Computed values

At the SevenNet-0 (machine-learned potential) level, ZnSiN2 in R3m shows a formation enthalpy of -0.54 eV atom⁻¹. At the PBE+D3(BJ) level, AlBNP in P-6m2 (+3% strain along [11-20], no Poisson relaxation) shows an average nearest-neighbor distance of 1.841 Å, a shortest center-to-vertex distance in the B coordination polyhedron of 1.838 Å and a maximum first-shell B–neighbour separation r_max of 1.857 Å. At the SCAN level, Pd2Ni2GeSi3 in Pm shows a density of states within about 0.2 eV of the Fermi energy of 0.308 states/eV per atom. At the HSE06 level, TiSiS4 in P2 shows a calculated E_g (direct) of 1.843 eV. At the PBE level, InAlMgO4 in R3m (+1.5% shear, axes [11-20] and [0001]) shows an average electron effective mass of 0.30 m_e. At the PBE+U level, Ba2PbHfO6 in P4/mmm (remark: doubtful) shows an average electron effective mass of 0.23 m_e. At the SevenNet-0 (machine-learned potential) level, SrCaHf2O6 in Pmm2 shows a formation enthalpy of -3.35 eV atom⁻¹. At the PBEsol level, LaScSi2O7 in C2 shows a ⟨d_NN⟩ (Sc site, 6-fold coordination) of 2.115 Å. At the PBEsol level, Si3Sn in Cm (cell parameters taken from Ga3Sn) (remark: without LO-TO splitting) shows a top zone-centre optical mode of 312 1/cm. According to PBE, ScInN2 in C2 has a formation enthalpy of -0.73 eV atom⁻¹. According to r2SCAN, Sc3Ga2AlN6 in Cm (at a pressure of 8 GPa) has a harmonic mean of the directional hole effective masses of 0.604 m_e. According to PET-OMat-S (machine-learned potential), H2PbRu2As2O10 in C2/m (remark: not the ground state) has a lowest zone-centre optic mode frequency (negative when imaginary) of 42.29 1/cm. According to LDA, NiCu3 in R-3m has a density of states within about 0.2 eV of the Fermi energy of 0.484 states/eV per atom and an average v_F of 5.699 10⁵ m/s. According to PBE, Zr3TiN4 in P4/mmm (-0.75% equibiaxial strain in (001)) has a lowest zone-centre optic mode frequency (negative when imaginary) of 138.4 1/cm. At the PBEsol level, Mg4MnO5 in I4/mmm (+1% equibiaxial strain in (001)) shows a lattice parameter along the a axis of 3.025 Å, a lattice parameter c of 21.24 Å, a density ρ of 3.969 g/cm³, an average nearest-neighbor distance of 2.097 Å, a shortest center-to-vertex distance in the Mn coordination polyhedron of 2.139 Å and a maximum first-shell Mn–neighbour separation r_max of 2.192 Å. At the PBEsol level, Fe2AsSb in Amm2 (+3% equibiaxial strain in (001)) shows a net magnetic moment μ of 0.58 Bohr magnetons per atom. According to PBE+D3(BJ), γ-P3N5 in Imm2 (-1.2% equibiaxial strain in (001)) has a harmonic mean of the directional hole effective masses of 0.972 m_e. According to PBEsol, Cs2KHoCl6 in Fm-3m has a highest spin magnetic moment among all atomic sites of 3.798 Bohr magnetons. At the PET-OMat-S (machine-learned potential) level, AlGaNP in Pm (+0.75% shear strain between [001] and [100]) shows a lowest zone-centre optic mode frequency (negative when imaginary) of 57.44 1/cm. At the RPBE level, CoGe2 in Cmce shows a V/N of 15.0 Å^3/atom. According to r2SCAN+rVV10, ScAgBr4 in P2/m has a formation enthalpy of -1.62 eV atom⁻¹. According to PBEsol, CdZnV2O7 in C2 has a calculated E_g (direct) of 2.514 eV. According to PBEsol, AgCuAl3 in P2/m (+1% strain applied along the [100] axis) has a maximum first-shell Al–neighbour separation r_max of 3.016 Å and an average lateral strain of -0.274 %. According to PBE+D3(BJ), WSTe in R3m (+0.5% equibiaxial strain in (0001)) has an ε_s of 15.9. According to LDA, rock-salt GeSe in Fm-3m (at 0.5 GPa) has a V/N of 20.8 Å^3/atom. When GeSe (Pnma) at ambient pressure is measured, the volume is 22.57 Å³/atom (diffraction). At the PBEsol level, Sc2AlN3 in P-3m1 shows a bulk modulus B_0 of 225 GPa. At the WC level, MnSn2 in I4/mcm (-0.75% equibiaxial strain in (100)) shows a net magnetic moment μ of 0.68 Bohr magnetons per atom. At the LAK level, GeSiS4 in I-4 (+1.2% strain applied along the [110] axis) shows a calculated E_g (direct) of 3.158 eV. According to SCAN, VNbO4 in Pbcn (remark: doubtful: it includes the strain energy of another functional's geometry) has a structural energy difference relative to the Pc form of -6.92 meV atom⁻¹. At the PBE level, Ni2GeSi in P2_1 shows a density of states within about 0.2 eV of the Fermi energy of 0.391 states/eV per atom. At the MACE-MPA-0 (machine-learned potential) level, MnCo3PbGa3 in R3 (remark: doubtful: it relaxed to a cell whose proportions differ from the given one's by over 8%) shows a lowest zone-centre optic mode frequency (negative when imaginary) of 63.64 1/cm. At the PBE+U level, Na2CoMnO4 in P2/c shows a V/N of 10.7 Å^3/atom.